ordered Zr$_{0.5}$Ti$_{0.5}$Mn$_2$ (F-43m) by r2SCAN (remark: doubtful) => magnetization M 0.76 Bohr magnetons per atom
PdYLiSi (F-43m) by MVS => electron band mass 0.44 m_e
L12 Pt$_3$Mn (Pm-3m) by OFR2 => atomic volume 14.7 Å3/atom; vs observed: volume 14.80 Å³/atom (diffraction)
Mo$_4$Nb (R-3m) by r2SCAN => average DOS within approximately ±0.2 eV of the Fermi level 0.483 states/eV per atom